Computed values

PBE+U run on F7GaMnSr (C2, No. 5) finished: maximum site-projected spin moment = 4.670 μB
DFT (LDA) run on Bi2CdMg2 (P-3m1, No. 164) finished: stiffness matrix element C33 = 67.23 GPa, stiffness matrix element C44 = 8.64 GPa, ν_VRH = 0.424, isotropic aggregate V_P = 2.812 km s⁻¹, shear sound speed (polycrystalline) = 1.022 km s⁻¹, Debye characteristic temperature from elastic data = 114.3 K
DFT-r2SCAN run on AsGa2P (Cm, No. 8) finished: a-axis length = 13.03 angstrom, b = 3.929 angstrom, c = 11.11 angstrom, ρ = 4.751 g/cm3, mean NN distance = 2.382 angstrom, β (conventional cell) = 115.2 degrees
PET-OMat-S (machine-learned potential) run on θ-NTa (P-6m2, No. 187) finished: bulk modulus K = 341 GPa; vs experimental value: bulk modulus = 351 GPa (powder, in situ high-pressure X-ray diffraction)
DFT-r2SCAN run on WMoO6 (P4mm) finished: lowest zone-center optical phonon frequency (negative if imaginary) = -243.0 cm^-1
CHGNet 0.3.0 (machine-learned potential) run on In2Ga3AlAs6 (P3m1), +0.5% biaxial strain in the (0001) plane finished: volume = 25.7 Å^3/atom
DFT (LDA) run on Al4CuPt (I422, No. 97) (remark: doubtful) finished: mean density of states in a window of roughly ±0.2 eV centred on E_F = 0.394 states/eV per atom
MACE-MPA-0 (machine-learned potential) run on In3N4Zr (Pm-3m, No. 221) finished: bulk modulus K = 158 GPa
rev-vdW-DF2 run on Ge2SSe (Amm2, No. 38) finished: volume = 21.6 Å^3/atom
PET-OMAD-S (machine-learned potential) run on InLiO2 (I4_1/amd, No. 141) (remark: without LO-TO splitting) finished: highest Γ-point phonon frequency = 555 cm^-1
DFT-r2SCAN run on GeSi2C2Sn (Imm2) (remark: doubtful: it includes the strain energy of another functional's geometry) finished: formation energy per atom = 0.21 eV atom⁻¹
DFT-PBEsol run on Mo3Ni2Al4 (C222) finished: ρ = 6.764 g/cm3, mean NN distance = 2.543 angstrom, a-axis length = 4.688 angstrom, b = 8.056 angstrom, c = 6.671 angstrom, mean distance between the Mo site and its first-shell neighbors = 2.720 angstrom
r2SCAN+SOC run on PbSiC2 (P-4m2) finished: volume = 13.9 Å^3/atom
DFT-r2SCAN run on Au2FeNi (P4/mmm, No. 123) (remark: not the ground state) finished: net magnetization = 0.98 μ_B/atom
DFT (LDA) run on In2SnTe4, nanosheet (remark: doubtful: it includes the strain energy of another functional's geometry) finished: formation energy per atom = -0.19 eV atom⁻¹
PET-MAD-S 1.6 (machine-learned potential) run on Al10MoTi2W3 (P4mm, No. 99) (remark: without LO-TO splitting) finished: highest Γ-point phonon frequency = 384 cm^-1